Calculations on an atomically thin sheet of ordered Hf0.5Zr0.5SSe (P2_1/m) (1-layer) with HISS yield a computed energy band gap of 1.83 eV. Calculations on Sc3Ga2N5 (Immm) with LDA (remark: doubtful: it includes the strain energy of another functional's geometry) yield a formation energy from the elements of -1.52 eV per atom. With PBEsol, we obtain for N3Sc2Zr (Immm) a θ_D from the mean sound velocity of 832.8 K. Calculations on Hg4PbSe5 (Imm2) with HSE06 yield a computed energy band gap of 1.06 eV. Calculations on an Ag4SbSn(110) slab (P4/mmm) (7.8 Å slab) with PBEsol yield an average DOS within approximately ±0.2 eV of the Fermi level of 0.421 states/eV per atom. With HSEsol, we obtain for an AsLaNRu(100) slab (P4/nmm) (8.1 Å slab) a computed energy band gap of 0.00 eV. Calculations on La substituting for Sr in SrTiO3 (R-3c) (1 in 8) with r2SCAN (remark: doubtful) yield an energy of substitution of -1.11 eV. Calculations on a neutral O interstitial in MgScNi (P4/mmm) (24-atom cell) with LDA yield an average DOS within approximately ±0.4 eV of the Fermi level of 0.611 states/eV per atom. With HSE06, we obtain for lead incorporated on the silicon sublattice (Pb_Si) in GePdRuSi (Pmn2_1) (1 out of 8) (remark: doubtful: it includes the strain energy of another functional's geometry) an energy of substitution of 2.47 eV. With r2SCAN, we obtain for a (010) film of Y6N5F (about 10 Å thick ({110} on the underlying cubic axes)) an average DOS within approximately ±0.2 eV of the Fermi level of 0.196 states/eV per atom. Calculations on bismuth incorporated on the zirconium sublattice (Bi_Zr) (next to 3 C and 3 N) in C3Hf5N4Zr2 (Cm) (1 out of 6) with PBEsol yield an energy of substitution of 6.94 eV. With vdW-DF2, we obtain for nickel incorporated on the copper sublattice (Ni_Cu) in chalcopyrite copper aluminum ditelluride (1 out of 8) (remark: doubtful: it includes the strain energy of another functional's geometry) an energy of substitution of 0.65 eV. With HSE06, we obtain for the (010) surface of Au2Ag12In5 (C2/m) (7.7 Å film) (remark: doubtful: it includes the strain energy of another functional's geometry) a surface energy σ of 0.75 J/m^2. With HSE06, we obtain for the (001) surface of Ca2Ir2GaAl (C2/c) (6.2 Å film) a computed energy band gap of 0.00 eV. With WC, we obtain for a F6PdSr(11-20) slab (R-3m) (14.5 Å slab) an IP of 8.33 eV. Calculations on AlIr3Rh3Ti (Fmmm) with r2SCAN yield an avg. distance from Ti to its 12 NNs of 2.711 Å. Calculations on a neutral As-on-Au antisite in LaAuAs (P3m1) (27-atom cell) with PBEsol (remark: doubtful: a reported test of magnetic order or of stability may not show what is said of it) yield an average DOS within approximately ±0.4 eV of the Fermi level of 0.410 states/eV per atom. Calculations on a Co4NiRu(010) slab (Amm2) (3.8 Å slab) with PBEsol yield an average DOS within approximately ±0.2 eV of the Fermi level of 1.363 states/eV per atom, a spin polarisation near the Fermi level of -40.75 % and a maximum site-projected spin moment of 1.987 μB. Calculations on yttrium incorporated on the tantalum sublattice (Y_Ta) in wolframite-type gallium tantalate (1 out of 4) with DD-r²SCANH yield a computed maximum bandgap in the neighbourhood of the Fermi energy of 4.054 eV, a computed energy separation between the highest filled and lowest empty states of 1.065 eV, a net spin magnetization integrated over the cell of 2 μB and a maximum site-projected spin moment of 0.667 μB. When undoped GaTaO4 (P2/c) is measured, the band gap is 4.61 eV (powder, diffuse reflectance). With vdW-DF-C09, we obtain for AuIn2NiPd (P3m1) (remark: doubtful: it includes the strain energy of another functional's geometry) a formation energy from the elements of -0.22 eV per atom. Calculations on the (10-10) surface of Mg3ZnAl3Ge2 (P-62m) (11.7 Å film) with vdW-DF-cx yield a computed energy band gap of 0.00 eV. Calculations on a BiS6Sc3(010) slab (P2_1/m) (3.8 Å slab) with r²SCAN+rVV10 yield a surface energy σ of 0.53 J/m^2. With r2SCAN, we obtain for ordered ScRu2Ga0.5Al0.25In0.25 (I4/mmm) an average DOS within approximately ±0.4 eV of the Fermi level of 0.988 states/eV per atom and an alloy formation enthalpy from the P4/mmm parent compounds Sc2Ru4GaAl and Sc2Ru4GaIn of -0.383 meV per atom. Calculations on Ir3Zn7 (C2/m) with r2SCAN yield an average volume per atom of 13.6 Å3/atom.